First-principles data

| crystal | symmetry | case | theory | remark | result | observed |
|---|---|---|---|---|---|---|
| Sn | Ia-3 | - | PBEsol | - | density of states within about 0.2 eV of the Fermi energy 0.295 states/eV per atom | - |
| wurtzite CSi | - | hexagonal wurtzite as starting point | HSE06 | - | theoretical VBM–CBM gap 3.21 eV | band gap 3.35 eV (2H, indirect) |
| ordered Ga0.5Al0.5N | P3m1, #156 | uniaxial [0001] strain of +3%, laterally clamped | PBEsol | - | strain energy 11.23 meV atom⁻¹; stress along the uniaxial loading direction (positive for tension) 11.04 GPa | - |
| InGaPSb | Pmm2 | - | r2SCAN+rVV10 | doubtful: it includes the strain energy of another functional's geometry | E_f -0.23 eV/atom | - |
| CaFeNd2O6 | R-3, #148 | - | PBEsol | - | net magnetization 0.78 Bohr magnetons per atom | - |
| ordered Sn0.625Ge0.375O | Imm2, #44 | - | r2SCAN | - | average electron effective mass 0.26 m_e | - |
| AsB3N2 | Imm2, #44 | - | rev-vdW-DF2 | - | E_f -0.33 eV/atom | - |
| ordered Sc0.125Al0.875N | P3m1, #156 | - | TASK | - | theoretical VBM–CBM gap 4.07 eV | - |
| cubic O3SnSr | - | - | CHGNet 0.3.0 (machine-learned potential) | - | bulk modulus 158 GPa | - |
| Mo3IrO8 | R-3 | -1.6% biaxial strain in the (0001) plane | LDA | - | theoretical VBM–CBM gap 0.00 eV | - |
| C5Ta3Ti2 | C2/m, #12 | - | r2SCAN | - | mean atomic volume 10.8 Å³ per atom | - |
| N3Sc2Y | Immm, #71 | - | PBE | - | length of lattice vector a 3.283 angstrom; b 4.676 angstrom; lattice constant c 9.874 angstrom; density 4.838 g cm⁻³; mean NN distance 2.280 angstrom | - |
| N3NaSi2 | Cmc21, #36 | +3.38% [100]/[001] shear strain | PBEsol | - | theoretical VBM–CBM gap 4.23 eV | - |
| Al3Rh | R-3m, #166 | - | PET-OMat-S (machine-learned potential) | - | mean atomic volume 15.4 Å³ per atom | - |
| Ti | P6/mmm | - | rev-vdW-DF2 | - | density of states within about 0.2 eV of the Fermi energy 1.002 states/eV per atom; average Fermi velocity 2.292 10⁵ m/s; Voigt–Reuss–Hill shear modulus 59.36 GPa; Young's modulus (Voigt–Reuss–Hill average) 152.5 GPa; total energy relative to the hexagonal close-packed (A3) phase -10.64 meV atom⁻¹; ν (Hill average) 0.285 | shear modulus 60 GPa (polycrystal, resonant ultrasound), Young's modulus 152 GPa (polycrystal, resonant ultrasound); Ti (P63/mmc): Poisson's ratio 0.321 (293 K) |
| Br2Cu2Te | Pmmm, #47 | - | LDA | - | density of states within about 0.2 eV of the Fermi energy 0.739 states/eV per atom | - |
| Cd5Co5Sr2 | P-6m2, #187 | - | SevenNet-l3i5 (machine-learned potential) | - | Voigt–Reuss–Hill shear modulus 21.71 GPa; Young's modulus (Voigt–Reuss–Hill average) 57.79 GPa; elastic stiffness coefficient c11 76.68 GPa; elastic stiffness coefficient c12 35.74 GPa; elastic stiffness coefficient c13 46.21 GPa; elastic stiffness coefficient c33 119.8 GPa | - |
| Co7CuNb4 | P2/m, #10 | uniaxial [001] strain of +1.5%, laterally clamped | RPBE | - | density of states within about 0.4 eV of the Fermi energy 1.540 states/eV per atom | - |
| MoP | P63/mmc, #194 | - | PBEsol | - | E_f -0.71 eV/atom | - |
| O6SiTi2 | C2, #5 | - | r2SCAN | - | theoretical minimum vertical band gap 4.211 eV | - |
| NiCu5 | P4/mmm | +1% uniaxial strain along [100], other dimensions held | PBE | - | density of states within about 0.2 eV of the Fermi energy 0.482 states/eV per atom; strain energy 1.100 meV atom⁻¹; stress along the uniaxial loading direction (positive for tension) 2.237 GPa | - |
| As2Ga6PSb3 | P3m1, #156 | - | PBEsol | - | lowest optical-branch frequency at the BZ center (negative for an imaginary mode) 32.15 cm-1 | - |
| MnBr2 | P-3m1 | on the lattice of CoBr2 | rev-vdW-DF2 | - | theoretical VBM–CBM gap 0.91 eV | MnBr2 (P-3m1): band gap 4.4 eV (film, 1 layer, 1.7 K, scanning tunnelling spectroscopy) |
| La3O6Y | R-3, #148 | - | PBE | - | theoretical VBM–CBM gap 3.87 eV | - |
| K4O5Sb2 | Amm2, #38 | -2.4% strain applied along the [001] axis | PBE | - | length of lattice vector a 6.500 angstrom; b 3.907 angstrom; lattice constant c 18.47 angstrom; density 3.397 g cm⁻³; mean NN distance 2.244 angstrom; shortest K–X distance (X in the first shell) 2.664 angstrom | - |
| BiGe2SbSe5 | P3m1 | - | HSE06 | - | theoretical minimum vertical band gap 0.557 eV | - |
| Heusler LiNi2Sn | - | -1% (110) biaxial strain | PET-OMAD-S (machine-learned potential) | - | strain energy 1.656 meV atom⁻¹; mean in-plane stress (negative in compression) -2.096 GPa | - |
| Pb3SeTe2 | P-3m1, #164 | in the Sn3SeTe2 lattice | r2SCAN | - | mean NN distance 3.103 angstrom; average nearest-neighbor distance at the 6-coordinate Pb site 3.127 angstrom | - |
| Hf2Y | R-3m, #166 | - | PET-MAD-S 1.6 (machine-learned potential) | - | bulk modulus 61 GPa | - |
| AgCl2Rb | P-3m1, #164 | - | PET-OMat-S (machine-learned potential) | - | lowest optical-branch frequency at the BZ center (negative for an imaginary mode) 38.46 cm-1 | - |
| Ba3ZrTi2O9 | Cmmm | -1.5% uniaxial strain along [100] | MACE-MPA-0+D3(BJ) (machine-learned potential) | - | strain energy 2.541 meV atom⁻¹; stress along the uniaxial loading direction (positive for tension) -4.033 GPa | - |
| PtS6W2 | P3m1, #156 | - | PBE+D3(BJ) | - | density 7.824 g cm⁻³; mean NN distance 2.415 angstrom; length of lattice vector a 3.211 angstrom; lattice constant c 17.95 angstrom; average nearest-neighbor distance at the 6-coordinate Pt site 2.414 angstrom | - |